Calculated properties

γ-Ni, ferromagnetic order
functional: r2SCAN meta-GGA
volume: 10.5 Å³/atom
observed: Ni (Fm-3m): volume 10.94 Å³/atom (293 K, diffraction)

indium telluride (In2Te3), 2D form
functional: GGA-PBE
ionization energy: 4.79 eV

TiVO4 (space group I-4m2)
functional: MACE-MPA-0 (machine-learned potential)
remark: without LO-TO splitting
top optical phonon: 463 cm-1

TlGaF4 (space group I-4m2)
functional: r2SCAN meta-GGA
energy of formation: -2.50 eV/atom

GeSi2O6 (space group No. 5)
functional: GGA-PBE
remark: without LO-TO splitting
top optical phonon: 1092 cm-1

Ga2PSb (space group No. 115)
functional: PET-OMAD-S (machine-learned potential)
lowest optical phonon at the zone centre (negative if imaginary): 73.30 cm⁻¹

B6N5P (space group No. 146), under biaxial strain of -3.6% in the (0001) plane
functional: GGA-PBE
hole mass (harmonic mean over directions): 0.753 m_e

ScInGaN3 (space group Imm2)
functional: PET-OMat-S (machine-learned potential)
bulk modulus: 137 GPa

Ca-Pb-Sn compound Ca2PbSn5 (space group No. 47), +4.5% shear, axes [100] and [001]
functional: r2SCAN meta-GGA
density of states within about 0.2 eV of the Fermi level: 0.350 states/eV per atom

Ni-Cu compound Ni2Cu5 (space group No. 12), +3.6% (001) biaxial strain, out-of-plane dimension fixed
functional: GGA-PBEsol
calculated band gap: 0.00 eV

FeAg2GeTe4 (space group No. 121)
functional: PET-OMat-S (machine-learned potential)
remark: not the ground state
energy of formation: 0.18 eV/atom
observed: FeAg2GeTe4 (phase not stated): formation enthalpy -166.6 kJ/mol (298 K, EMF)

antiperovskite PbSc3B, under an applied pressure of 6 GPa
functional: r2SCAN meta-GGA
volume: 19.2 Å³/atom
observed: PbSc3B (Pm-3m) at ambient pressure: volume 19.75 Å³/atom (diffraction)

Cu-Al-Sn compound Cu6AlSn (space group No. 25), +1.5% [001] uniaxial strain
functional: GGA-PBEsol
volume: 13.0 Å³/atom

gamma-CuBr (space group F-43m), +2% uniaxial strain along [111]
functional: GGA-PBEsol
remark: doubtful
uniaxial stress, positive in tension: 1.238 GPa

tantalum niobium boride (TaNbB2) (space group No. 166)
functional: rSCAN
remark: doubtful: it includes the strain energy of another functional's geometry
energy of formation: -0.70 eV/atom

cobalt nickel telluride (CoNiTe2) (space group No. 164), -2% [0001] uniaxial strain
functional: GGA-PBEsol
volume: 17.5 Å³/atom